Calculated properties

Li3BiO3 (space group R-3); r2SCAN+rVV10; formation energy from the elements -1.75 eV/atom
CsRbGdLuO4 (110) (space group P2/m); r2SCAN+rVV10; surface energy σ 0.82 J m⁻²
Ba2SrLaRu2Ta2O12 (space group P4_2/nnm); r²SCAN (remark: the magnetic order is undecided); net spin moment 0.05 μ_B/atom
CsLi3Pt8Al16 (space group R-3m); r2SCAN, with faces that a learned potential relaxed and DFT didn't; energy of formation of a 5 nm nanocrystal based on surface slabs optimised with an ML potential instead of DFT -0.741 eV/atom
NaMo3O2N2 (101) (space group P2_1/m); PBEsol (remark: perhaps lowered by a distortion); surface energy σ 2.37 J m⁻²
KAlSe2 (space group I4/mcm); HSE06; net spin moment 0.00 μ_B/atom
BeV2F12 (space group P21); r2SCAN+U+rVV10; density 3.44 g cm⁻³; signed distance to the hull of all other phases (positive above) 48 meV per atom
CdAl3PbAs5 (space group P1); r²SCAN; mean atomic volume 25.4 Å3/atom
Zr4BC (101) (space group Imma); r²SCAN; surface energy σ 1.96 J m⁻²
MgNb2O6 (space group C2); PBEsol; formation energy from the elements -2.73 eV/atom [expt.: MgNb2O6 (Pbcn): formation enthalpy -2576 kJ/mol (powder, DSC heat of reaction of MgO with Nb2O5)]
monticellite (CaMgSiO4) (space group Pnma); r²SCAN; density 3.06 g cm⁻³; signed distance to the hull of all other phases (positive above) -14 meV per atom; cohesion energy 6.05 eV/atom [expt.: density 3.038 g/cm³ (olivine, X-ray density)]
LuZnGaO4 (space group P4_122); HSE06; mean atomic volume 11.8 Å3/atom
ZnMoTeO6 (space group P2_12_12); r²SCAN; B0 58 GPa
RbReO4 (space group I4_1/a); G0W0 with the Bethe-Salpeter equation (from r2SCAN); calculated optical energy gap from BSE on top of G0W0 4.43 eV; lowest direct exciton energy (G0W0+BSE) 4.43 eV; calculated exciton binding energy Eb accounted for in the optical band gap 3.12 eV
In8As7P (space group F-43m); r2SCAN+rVV10; net spin moment 0.00 μ_B/atom
Rh3GaAs2 (001) (space group P2_1/m); RPBE; energy of hydrogen adsorption with the revised Perdew–Burke–Ernzerhof (RPBE) functional -0.27 eV; energy of sulfur adsorption with the revised Perdew–Burke–Ernzerhof (RPBE) functional -0.52 eV; hydrogen adsorption energy minus sulfur adsorption energy calculated with the RPBE functional 0.26 eV